DFT results

| crystal | symmetry | case | functional | result | observed |
|---|---|---|---|---|---|
| Pt3PdSi4 | Pm | uniaxially strained by +2% along [100], zero transverse strain | GGA-PBE | electronic DOS in a window of about ±0.2 eV centered on the Fermi energy 0.255 states/eV per atom; strain energy 4.671 meV per atom; uniaxial stress σ (positive in tension) 4.826 GPa | - |
| rock-salt ScSb | Fm-3m | - | GGA-PBEsol | cell volume per atom 24.5 Å³ per atom | volume 24.87 Å³/atom (diffraction) |